{"formula": "Cs2GeF6", "sg": "Fm-3m", "xc": "LDA", "volume per atom [Å³ per atom]": 18, "expt.": "volume = 20.18 Å³/atom (diffraction)"}